DFT (r2SCAN) predicts that the Tm$_{3}$GaO$_{6}$ (110) surface [No. 36] has a specific surface energy of 1.2 J/m^2. hybrid DFT (HSE06) gives CsMg$_{4}$Ga$_{5}$Te$_{12}$ [No. 1] a calculated min. direct gap of 2.21 eV and a bandgap calculated with spin–orbit coupling (SOC) of 1.93 eV. DFT (r2SCAN) predicts that Ga$_{3}$Al$_{4}$Sb$_{7}$ [No. 44] has a cell volume per atom of 29 Å³ per atom. DFT (r2SCAN) predicts that the CaFe2O4-type BaGd$_{2}$O$_{4}$ (100) surface has a specific surface energy of 0.9 J/m^2. DFT (r2SCAN) predicts that La2HfRuO6 [P21/c] has an incompressibility of 180 GPa. r2SCAN+rVV10 gives Cs$_{2}$RbAl$_{2}$AsSe$_{3}$ [No. 62] an incompressibility of 22 GPa. DFT (r2SCAN) gives Ca$_{2}$ZnGaAsO$_{3}$ [No. 129] a ΔH$_{f}$ of -2.1 eV atom⁻¹. G0W0 with spin-orbit coupling predicts that CdZnGaAsS$_{2}$ [No. 156] has a calculated band gap E$_{g}$ of 1.7 eV. G0W0 with spin-orbit coupling gives Li$_{6}$Nb$_{5}$WOF$_{35}$ [No. 1] a calculated band gap E$_{g}$ of 8.1 eV. r2SCAN+rVV10 gives lithium dimolybdate [No. 36] a mass density of 4.25 g/cm3, a formation energy ΔE$_{cp}$ relative to the most competing phases of 178 meV/atom and a cohesive energy of 5.27 eV atom⁻¹. r2SCANh gives MgMoN$_{2}$ [No. 187] a cell volume per atom of 10 Å³ per atom. As measured, MgMoN2 (P63/mmc) has a volume of 9.68 Å³/atom (298 K, diffraction). DFT-PBEsol gives YTa$_{3}$C$_{4}$ [No. 166] a cell volume per atom of 12 Å³ per atom.